Q: What does r2SCAN+rVV10 give for AuLaPt (Pmma, No. 51)?
A: The cell volume per atom is 22.4 Å³ per atom.

As measured, V2O5 (Pmmn) has a volume of 12.91 Å³/atom (diffraction).
Q: What does r2SCAN+rVV10 give for alpha-vanadium(V) oxide?
A: The cell volume per atom is 12.3 Å³ per atom.